Simulation summary

| formula | space group | case | theory | remark | result | observed |
|---|---|---|---|---|---|---|
| Cr₂N | I4₁/amd | - | RPA@r2SCAN | - | formation energy -0.34 eV/atom | Cr2N (P-31m): formation enthalpy -126 kJ/mol (298 K) |
| r-BN | R3m | shear strain of +1.5% between the [11̄00] and [112̄0] directions | rVV10 | - | calculated direct gap Eg,dir 4.681 eV | BN (hexagonal (h-BN), P63/mmc): smallest direct gap 6.45 eV (film, doped, 300 K, photocurrent excitation spectroscopy) |
| FrK₂AgAu₂Sb₂ | C2/m | - | r2SCAN | - | formation energy -0.53 eV/atom | - |
| Zr₅CrN₆ | C2/m | - | PBEsol | not the ground state | magnetic moment per atom 0.22 Bohr magnetons per atom | - |
| SbP₃ | R3 | - | LAK | - | calculated energy band gap 0.96 eV | - |
| Ti₄AlN₃ MAX phase | - | +1% (101̄0) biaxial strain | LDA+U | - | volume 11.2 Å^3/atom | unstrained Ti4AlN3 (P63/mmc): volume 11.33 Å³/atom (diffraction) |
| In4BAs3Sb2 | Cm | - | HSE06 | - | calculated energy band gap 0.23 eV | - |
| WCo₄Pt | F4̄3m | - | TM | - | density of states N(E) averaged over approximately EF ± 0.2 eV 1.504 states/eV per atom; DOS spin polarization near EF -56.50 %; maximum site-projected spin moment 1.381 μ_B | - |